crystal  space group  case  method  remark  result  experimental value
In7Te10  R32, no. 155  temperature: 300, grain: 50  Boltzmann equation in PET-OMAD, on a structure that the potential relaxed and DFT didn't  -  mean phonon thermal conductivity κ_ph at 300 K from the Peierls-Boltzmann equation with a learned interatomic potential 0.40 W/(m K); highest principal lattice thermal conductivity at 300 K from the Peierls–Boltzmann equation with a machine-learned force field 0.52 W/(m K); Boltzmann-transport lattice thermal conductivity κ_l along the poorest-conducting direction at 300 K from a machine-learned force field 0.34 W/(m K); max-to-min anisotropy ratio of the phonon thermal conductivity at 300 K from BTE calculations with a machine-learned force field 1.52; orientation-averaged phonon thermal conductivity at 300 K excluding phonon-isotope scattering (BTE with MLIP force constants) 0.40 W/(m K); average phonon broadening relative to mode frequency at 300 K from the BTE with a machine-learning force field 2.60 %  -
Cu4TiSe4  P-43m, no. 215  temperature: 300  Boltzmann equation in PET-MAD, on a structure that the potential relaxed and DFT didn't  -  mean phonon thermal conductivity κ_ph at 300 K from the Peierls-Boltzmann equation with a learned interatomic potential 3.06 W/(m K); highest principal lattice thermal conductivity at 300 K from the Peierls–Boltzmann equation with a machine-learned force field 3.06 W/(m K); Boltzmann-transport lattice thermal conductivity κ_l along the poorest-conducting direction at 300 K from a machine-learned force field 3.06 W/(m K); max-to-min anisotropy ratio of the phonon thermal conductivity at 300 K from BTE calculations with a machine-learned force field 1.00; orientation-averaged phonon thermal conductivity at 300 K excluding phonon-isotope scattering (BTE with MLIP force constants) 3.07 W/(m K); average phonon broadening relative to mode frequency at 300 K from the BTE with a machine-learning force field 4.40 %  -
NaGd2Se3  Immm  temperature: 300  Boltzmann equation in PET-OMat, on a structure that the potential relaxed and DFT didn't  without scattering by electrons or spins; metallic, and in good metals electrons carry most of the heat; the lattice part leaves out scattering by electrons, so may be too high  mean phonon thermal conductivity κ_ph at 300 K from the Peierls-Boltzmann equation with a learned interatomic potential 6.68 W/(m K); highest principal lattice thermal conductivity at 300 K from the Peierls–Boltzmann equation with a machine-learned force field 8.07 W/(m K); Boltzmann-transport lattice thermal conductivity κ_l along the poorest-conducting direction at 300 K from a machine-learned force field 4.47 W/(m K); max-to-min anisotropy ratio of the phonon thermal conductivity at 300 K from BTE calculations with a machine-learned force field 1.81; orientation-averaged phonon thermal conductivity at 300 K excluding phonon-isotope scattering (BTE with MLIP force constants) 6.79 W/(m K); phonon thermal conductivity along a at 300 K from the BTE with MLIP force constants 7.52 W/(m K)  -
Mg2SiO4  Pnma, no. 62  temperature: 300  Boltzmann equation in PET-MAD, on a structure that the potential relaxed and DFT didn't  -  mean phonon thermal conductivity κ_ph at 300 K from the Peierls-Boltzmann equation with a learned interatomic potential 9.91 W/(m K); highest principal lattice thermal conductivity at 300 K from the Peierls–Boltzmann equation with a machine-learned force field 12.59 W/(m K); Boltzmann-transport lattice thermal conductivity κ_l along the poorest-conducting direction at 300 K from a machine-learned force field 5.93 W/(m K); max-to-min anisotropy ratio of the phonon thermal conductivity at 300 K from BTE calculations with a machine-learned force field 2.12; orientation-averaged phonon thermal conductivity at 300 K excluding phonon-isotope scattering (BTE with MLIP force constants) 10.04 W/(m K); average phonon broadening relative to mode frequency at 300 K from the BTE with a machine-learning force field 1.32 %  thermal conductivity 3.336 W/(m K) (forsterite, ceramic)
Ba5Ta4O15  P-3m1  temperature: 300  Boltzmann equation in PET-MAD, on a structure that the potential relaxed and DFT didn't  -  mean phonon thermal conductivity κ_ph at 300 K from the Peierls-Boltzmann equation with a learned interatomic potential 3.60 W/(m K); highest principal lattice thermal conductivity at 300 K from the Peierls–Boltzmann equation with a machine-learned force field 4.25 W/(m K); Boltzmann-transport lattice thermal conductivity κ_l along the poorest-conducting direction at 300 K from a machine-learned force field 2.31 W/(m K); max-to-min anisotropy ratio of the phonon thermal conductivity at 300 K from BTE calculations with a machine-learned force field 1.84; orientation-averaged phonon thermal conductivity at 300 K excluding phonon-isotope scattering (BTE with MLIP force constants) 3.70 W/(m K); average phonon broadening relative to mode frequency at 300 K from the BTE with a machine-learning force field 1.88 %  -
C40 CrSi2  P6_222, no. 180  temperature: 300  Boltzmann equation in PET-MAD, on a structure that the potential relaxed and DFT didn't  -  mean phonon thermal conductivity κ_ph at 300 K from the Peierls-Boltzmann equation with a learned interatomic potential 19.14 W/(m K); highest principal lattice thermal conductivity at 300 K from the Peierls–Boltzmann equation with a machine-learned force field 24.88 W/(m K); Boltzmann-transport lattice thermal conductivity κ_l along the poorest-conducting direction at 300 K from a machine-learned force field 16.27 W/(m K); max-to-min anisotropy ratio of the phonon thermal conductivity at 300 K from BTE calculations with a machine-learned force field 1.53; orientation-averaged phonon thermal conductivity at 300 K excluding phonon-isotope scattering (BTE with MLIP force constants) 19.98 W/(m K); average phonon broadening relative to mode frequency at 300 K from the BTE with a machine-learning force field 0.51 %  thermal conductivity 6.28 W/(m K)
ordered Mg0.5Cd0.5Te  R3m, no. 160  temperature: 300  Boltzmann equation in PET-MAD, on a structure that the potential relaxed and DFT didn't  -  mean phonon thermal conductivity κ_ph at 300 K from the Peierls-Boltzmann equation with a learned interatomic potential 6.38 W/(m K); highest principal lattice thermal conductivity at 300 K from the Peierls–Boltzmann equation with a machine-learned force field 6.67 W/(m K); Boltzmann-transport lattice thermal conductivity κ_l along the poorest-conducting direction at 300 K from a machine-learned force field 5.81 W/(m K); max-to-min anisotropy ratio of the phonon thermal conductivity at 300 K from BTE calculations with a machine-learned force field 1.15; orientation-averaged phonon thermal conductivity at 300 K excluding phonon-isotope scattering (BTE with MLIP force constants) 6.54 W/(m K); average phonon broadening relative to mode frequency at 300 K from the BTE with a machine-learning force field 1.28 %  -
MgTa2O6  P4_2/mnm, no. 136  temperature: 300  Boltzmann equation in PET-MAD, on a structure that the potential relaxed and DFT didn't  -  mean phonon thermal conductivity κ_ph at 300 K from the Peierls-Boltzmann equation with a learned interatomic potential 3.81 W/(m K); highest principal lattice thermal conductivity at 300 K from the Peierls–Boltzmann equation with a machine-learned force field 3.96 W/(m K); Boltzmann-transport lattice thermal conductivity κ_l along the poorest-conducting direction at 300 K from a machine-learned force field 3.73 W/(m K); max-to-min anisotropy ratio of the phonon thermal conductivity at 300 K from BTE calculations with a machine-learned force field 1.06; orientation-averaged phonon thermal conductivity at 300 K excluding phonon-isotope scattering (BTE with MLIP force constants) 3.82 W/(m K); average phonon broadening relative to mode frequency at 300 K from the BTE with a machine-learning force field 5.41 %  -
GaSiO3  P-31m  temperature: 300  Boltzmann equation in PET-MAD, on a structure that the potential relaxed and DFT didn't  -  mean phonon thermal conductivity κ_ph at 300 K from the Peierls-Boltzmann equation with a learned interatomic potential 35.71 W/(m K); highest principal lattice thermal conductivity at 300 K from the Peierls–Boltzmann equation with a machine-learned force field 41.33 W/(m K); Boltzmann-transport lattice thermal conductivity κ_l along the poorest-conducting direction at 300 K from a machine-learned force field 24.47 W/(m K); max-to-min anisotropy ratio of the phonon thermal conductivity at 300 K from BTE calculations with a machine-learned force field 1.69; orientation-averaged phonon thermal conductivity at 300 K excluding phonon-isotope scattering (BTE with MLIP force constants) 36.13 W/(m K); average phonon broadening relative to mode frequency at 300 K from the BTE with a machine-learning force field 0.85 %  -
CdFe2O4  Fd-3m, no. 227  temperature: 300  Boltzmann equation in PET-OMat, on a structure that the potential relaxed and DFT didn't  -  mean phonon thermal conductivity κ_ph at 300 K from the Peierls-Boltzmann equation with a learned interatomic potential 9.48 W/(m K); highest principal lattice thermal conductivity at 300 K from the Peierls–Boltzmann equation with a machine-learned force field 9.48 W/(m K); Boltzmann-transport lattice thermal conductivity κ_l along the poorest-conducting direction at 300 K from a machine-learned force field 9.48 W/(m K); max-to-min anisotropy ratio of the phonon thermal conductivity at 300 K from BTE calculations with a machine-learned force field 1.00; orientation-averaged phonon thermal conductivity at 300 K excluding phonon-isotope scattering (BTE with MLIP force constants) 9.58 W/(m K); average phonon broadening relative to mode frequency at 300 K from the BTE with a machine-learning force field 2.30 %  -
Sn3Te4  R-3m  temperature: 300  Boltzmann equation in PET-MAD, on a structure that the potential relaxed and DFT didn't  without scattering by electrons; metallic, and in good metals electrons carry most of the heat; the lattice part leaves out scattering by electrons, so may be too high  mean phonon thermal conductivity κ_ph at 300 K from the Peierls-Boltzmann equation with a learned interatomic potential 1.74 W/(m K); highest principal lattice thermal conductivity at 300 K from the Peierls–Boltzmann equation with a machine-learned force field 2.41 W/(m K); Boltzmann-transport lattice thermal conductivity κ_l along the poorest-conducting direction at 300 K from a machine-learned force field 0.39 W/(m K); max-to-min anisotropy ratio of the phonon thermal conductivity at 300 K from BTE calculations with a machine-learned force field 6.10; orientation-averaged phonon thermal conductivity at 300 K excluding phonon-isotope scattering (BTE with MLIP force constants) 1.76 W/(m K); phonon thermal conductivity along a at 300 K from the BTE with MLIP force constants 2.41 W/(m K)  -
BaCu2Te2  Pnma, no. 62  temperature: 300  Boltzmann equation in PET-MAD, on a structure that the potential relaxed and DFT didn't  -  mean phonon thermal conductivity κ_ph at 300 K from the Peierls-Boltzmann equation with a learned interatomic potential 0.65 W/(m K); highest principal lattice thermal conductivity at 300 K from the Peierls–Boltzmann equation with a machine-learned force field 0.80 W/(m K); Boltzmann-transport lattice thermal conductivity κ_l along the poorest-conducting direction at 300 K from a machine-learned force field 0.52 W/(m K); max-to-min anisotropy ratio of the phonon thermal conductivity at 300 K from BTE calculations with a machine-learned force field 1.52; orientation-averaged phonon thermal conductivity at 300 K excluding phonon-isotope scattering (BTE with MLIP force constants) 0.66 W/(m K); average phonon broadening relative to mode frequency at 300 K from the BTE with a machine-learning force field 6.22 %  thermal conductivity 2.3 W/(m K) (300 K, as-prepared, degenerate semiconductor, probably Cu-deficient)
In2GaP3  I-4m2, no. 119  temperature: 300  Boltzmann equation in PET-MAD, on a structure that the potential relaxed and DFT didn't  -  mean phonon thermal conductivity κ_ph at 300 K from the Peierls-Boltzmann equation with a learned interatomic potential 39.41 W/(m K); highest principal lattice thermal conductivity at 300 K from the Peierls–Boltzmann equation with a machine-learned force field 42.96 W/(m K); Boltzmann-transport lattice thermal conductivity κ_l along the poorest-conducting direction at 300 K from a machine-learned force field 32.32 W/(m K); max-to-min anisotropy ratio of the phonon thermal conductivity at 300 K from BTE calculations with a machine-learned force field 1.33; orientation-averaged phonon thermal conductivity at 300 K excluding phonon-isotope scattering (BTE with MLIP force constants) 40.13 W/(m K); average phonon broadening relative to mode frequency at 300 K from the BTE with a machine-learning force field 0.33 %  -
Ag2CdGeTe4  I-42m  temperature: 300  Boltzmann equation in PET-MAD, on a structure that the potential relaxed and DFT didn't  without scattering by electrons  mean phonon thermal conductivity κ_ph at 300 K from the Peierls-Boltzmann equation with a learned interatomic potential 1.31 W/(m K); highest principal lattice thermal conductivity at 300 K from the Peierls–Boltzmann equation with a machine-learned force field 1.33 W/(m K); Boltzmann-transport lattice thermal conductivity κ_l along the poorest-conducting direction at 300 K from a machine-learned force field 1.27 W/(m K); max-to-min anisotropy ratio of the phonon thermal conductivity at 300 K from BTE calculations with a machine-learned force field 1.05; orientation-averaged phonon thermal conductivity at 300 K excluding phonon-isotope scattering (BTE with MLIP force constants) 1.32 W/(m K); phonon thermal conductivity along a at 300 K from the BTE with MLIP force constants 1.33 W/(m K)  -
GdVO4  I4_1/amd, no. 141  temperature: 300  Boltzmann equation in PET-OMat, on a structure that the potential relaxed and DFT didn't  without scattering by spins  mean phonon thermal conductivity κ_ph at 300 K from the Peierls-Boltzmann equation with a learned interatomic potential 6.27 W/(m K); highest principal lattice thermal conductivity at 300 K from the Peierls–Boltzmann equation with a machine-learned force field 8.22 W/(m K); Boltzmann-transport lattice thermal conductivity κ_l along the poorest-conducting direction at 300 K from a machine-learned force field 5.30 W/(m K); max-to-min anisotropy ratio of the phonon thermal conductivity at 300 K from BTE calculations with a machine-learned force field 1.55; orientation-averaged phonon thermal conductivity at 300 K excluding phonon-isotope scattering (BTE with MLIP force constants) 6.30 W/(m K); phonon thermal conductivity along a at 300 K from the BTE with MLIP force constants 5.30 W/(m K)  thermal conductivity 9.5 W/(m K) (single crystal, along c, undoped, approximate literature average), thermal conductivity 8.5 W/(m K) (in the basal plane, 295 K, quasi-one-dimensional flash method)
orthorhombic CrVO4  Cmcm, no. 63  temperature: 300  Boltzmann equation in PET-OMat, on a structure that the potential relaxed and DFT didn't  without scattering by spins  mean phonon thermal conductivity κ_ph at 300 K from the Peierls-Boltzmann equation with a learned interatomic potential 22.38 W/(m K); highest principal lattice thermal conductivity at 300 K from the Peierls–Boltzmann equation with a machine-learned force field 24.10 W/(m K); Boltzmann-transport lattice thermal conductivity κ_l along the poorest-conducting direction at 300 K from a machine-learned force field 20.38 W/(m K); max-to-min anisotropy ratio of the phonon thermal conductivity at 300 K from BTE calculations with a machine-learned force field 1.18; orientation-averaged phonon thermal conductivity at 300 K excluding phonon-isotope scattering (BTE with MLIP force constants) 22.50 W/(m K); phonon thermal conductivity along a at 300 K from the BTE with MLIP force constants 24.10 W/(m K)  -